Simulation summary

Task: estimate the PBE result for HfSiC2 in P3m1.
Answer: computed band gap 0.9 eV

Q: What does PBEsol give for LiNbO3-type ZnSnO3 in R3c?
A: The computed band gap is 1.2 eV.
When it is measured, the band gap is 3.4 eV.

Q: What does optB88-vdW give for ordered Sc0.5In0.5N(11-20) in P3m1 (3.5 Å thick layer)?
A: The computed band gap is 1.5 eV.

Task: estimate the r2SCAN result for ordered Sn0.5Si0.5O2 in P21212.
Answer: computed band gap 3.4 eV

Q: What does HSE03 give for BiSb3S2Te4(010) in Cm (6.3 Å thick layer) (remark: doubtful: the cells may differ in a second way, such as a distortion that only some of them made, so their differences needn't come from the stated change)?
A: The computed band gap is 0.2 eV.

Task: estimate the HSE06 result for ordered Hg0.5Zn0.5Te(11-20) in P3m1 (8.9 Å thick layer).
Answer: computed band gap 2.0 eV

Q: What does HSE06@PBE give for MgCd2In2SiO8 in Cm?
A: The computed band gap is 2.5 eV.

Q: What does HSE06 give for In3P2As(100) in I-4m2 (6.4 Å thick layer)?
A: The computed band gap is 1.2 eV.

Task: estimate the PBE result for TiSiO4(100) in Pmn21 (5.6 Å thick layer) (remark: doubtful: a label or description may not fit the structure that was computed).
Answer: computed band gap 3.1 eV

Task: estimate the PBE result for a sheet of 2H-WSSe in P63mc (1 layer).
Answer: computed band gap 1.8 eV
In experiments on WSSe (P3m1), the optical gap is 1.84 eV (film, 1 layer, photoluminescence band centre).

Q: What does HSE06 give for ordered Mg0.5Zn0.5O in P3m1?
A: The computed band gap is 3.5 eV.
Measurements on Mg0.5Zn0.5O (alloy, P63mc) find a band gap of 4.5 eV (film).

Q: What does r2SCAN give for Al4CuRu(101) in P4/mmm (13.4 Å thick layer)?
A: The computed band gap is 0.0 eV.

Task: estimate the HSE06@PBE result for a sheet of CdI2-type MgI2 in P-3m1 (3 layers).
Answer: computed band gap 4.6 eV

Q: What does WC give for a (10-10) surface slab of Sr (around 11 Å in thickness)?
A: The computed band gap is 0.0 eV.

Task: estimate the HSE06@PBE result for the (11-20) surface of Ga2AlAs3 in P3m1 (6.0 Å film).
Answer: computed band gap 0.9 eV

Q: What does LDA give for CoMo2S4(100) in C2/m (11.3 Å thick layer)?
A: The computed band gap is 0.0 eV.

Task: estimate the PBEsol result for Pd2CaAs2(100) in I4/mmm (6.4 Å thick layer).
Answer: computed band gap 0.0 eV
As measured, bulk Pd2CaAs2 (I4/mmm) has a band gap of 0 eV (a metal, no gap).

Task: estimate the HSE06@PBE result for the (110) surface of ZnO in F-43m (6.4 Å film).
Answer: computed band gap 3.0 eV
Experiment gives bulk ZnO (zinc blende, F-43m) a band gap of 3.27 eV.

Task: estimate the HSEsol result for an atomically thin sheet of ε-InSe (layer number N = 1).
Answer: computed band gap 2.4 eV
As measured, InSe (P-6m2) has an optical gap of 1.9 eV (film, 2 layers, 300 K, photoluminescence).

Task: estimate the HSE06 result for antiperovskite PbSr3O in Pm-3m.
Answer: computed band gap 0.2 eV

Q: What does HSE06 give for SnSi5(11-20) in P3m1 (7.9-Å-thick slab passivated with hydrogen)?
A: The computed band gap is 1.8 eV.

Q: What does HSEsol give for GeSiN2O(010) in Cm (6.0 Å thick layer)?
A: The computed band gap is 3.3 eV.

Q: What does PBE give for HfO2(100) in P42/nmc (10.7 Å thick layer)?
A: The computed band gap is 3.9 eV.
Experiment gives bulk HfO2 (amorphous) a band gap of 5.7 eV (electron energy loss spectroscopy).

Task: estimate the LDA result for TiCo(110) in Pm-3m (12.5 Å thick layer) (remark: doubtful).
Answer: computed band gap 0.0 eV
Measurements on bulk TiCo (Pm-3m) find a band gap of 0 eV (a metal, no gap).